Calculated properties

crystal	space group	system	expt.	functional	remark	result
TiSn3S7Se	P3m1, #156	-1.6% uniaxial strain along [1-100]	-	PET-OMat-S+D3(BJ) (machine-learned potential)	-	volume per atom 21.9 A^3/atom
fcc Li	-	+3% biaxial strain in the (111) plane	-	MS2	-	density of states within about 0.2 eV of the Fermi energy 0.473 states/eV per atom; mean Fermi speed 8.323 10⁵ m/s; energy relative to the unstrained structure 3.613 meV atom⁻¹; average in-plane stress (tensile positive) 0.880 GPa
Ni3TeO6	R3	-	-	PBE	-	total magnetic moment per atom 0.20 μB per atom
La4O3S3	P2/m, #10	at 1.5 GPa	-	PBEsol	-	effective mass of electrons 0.77 m_e
PbC3	P-4m2, #115	-	-	PBE	without LO-TO splitting	highest-frequency Γ mode without LO–TO splitting 831 cm-1
BaSrZr2O6	Imm2, #44	-	-	MACE-MPA-0+D3(BJ) (machine-learned potential)	without LO-TO splitting	highest-frequency Γ mode without LO–TO splitting 759 cm-1
Ni2GeSi	Pmm2	+2.4% uniaxial strain along [001], other dimensions held	-	PBEsol	doubtful	energy relative to the unstrained structure 7.161 meV atom⁻¹
Sc2BAlN4	P4/mmm, #123	-	-	PBEsol	-	C44 166.4 GPa; ν (Hill average) 0.207; polycrystalline P-wave velocity 10.09 km/s; shear sound speed (polycrystalline) 6.131 km/s; Debye temperature from elastic constants 950.3 K
LaNi2P2	I4/mmm, #139	+3.6% shear strain between [110] and [001]	unstrained LaNi2P2 (I4/mmm): band gap 0 eV (metallic, no gap)	PBEsol	-	theoretical band gap 0.00 eV
Ti2GaAl	P4/mmm	+2.25% biaxial strain in the (001) plane, other dimensions held	-	r2SCAN	-	theoretical band gap 0.00 eV
InGaPAs	R3m	+1.5% biaxial strain in the (0001) plane	-	PET-MAD-S 1.6 (machine-learned potential)	-	volume per atom 24.8 A^3/atom
TiVC2	R-3m, #166	-1% biaxial strain in the (11-20) plane	-	PBE	-	volume per atom 9.4 A^3/atom